As measured, Y2NCl3 (C2/m) has a volume of 21.86 Å³/atom (diffraction). At the LDA level, β-Y2NCl3 (space group C2/m) shows a cell volume per atom of 20.7 Å³ per atom. At the r²SCAN level, Ag3 Au1 Ca4 P4 (space group Imm2) shows a cell volume per atom of 20.8 Å³ per atom. At the LDA level, C2 Cs1 Cu1 (space group P4_2/mmc) shows a cell volume per atom of 25.4 Å³ per atom. At the r²SCAN level, Cd3 Mg1 S3 Se1 (space group P3m1) ((0001) biaxial strain, ε = -1.2%) shows a cell volume per atom of 25.2 Å³ per atom. According to PBEsol, Al1 Au1 Hf1 (space group P-6m2) has a cell volume per atom of 17.8 Å³ per atom. At the B3PW91 level, Al2 In1 N4 Y1 (space group I-4) ((001) biaxial strain, ε = +3%) shows a cell volume per atom of 13.3 Å³ per atom. At the LDA level, Ag1 Ti1 Zn2 (space group Fm-3m) shows a cell volume per atom of 14.2 Å³ per atom. At the r²SCAN level, As3 P1 Sc4 (space group Cmmm) (+3% axial strain in the [010] direction) shows a cell volume per atom of 20.5 Å³ per atom. At the PET-OMat-S (machine-learned potential) level, Al1 B2 Ga1 In1 N5 (space group Cm) shows a cell volume per atom of 9.6 Å³ per atom. According to r²SCAN, Ga1 Hf1 Mn1 (space group I4mm) has a cell volume per atom of 15.3 Å³ per atom. At the PBEsol level, tetragonal SrHfO3 (space group I4/mcm) ((100) biaxial strain, ε = +4.5%) shows a cell volume per atom of 14.3 Å³ per atom. According to HSE06, Pd1 Y1 (space group Cmcm) has a cell volume per atom of 22.5 Å³ per atom. At the r²SCAN level, Bi1 Ga1 Pt2 Zr2 (space group I-42d) shows a cell volume per atom of 21.4 Å³ per atom. According to AM05, Cs3 H4 K1 (space group Cmmm) has a cell volume per atom of 30.4 Å³ per atom. At the r2SCAN-L level, C1 Ge1 Si1 (space group P3m1) (at p = 1.5 GPa) shows a cell volume per atom of 14.0 Å³ per atom. At the HSE06 level, SrHSCl (space group P63mc) shows a cell volume per atom of 29.2 Å³ per atom.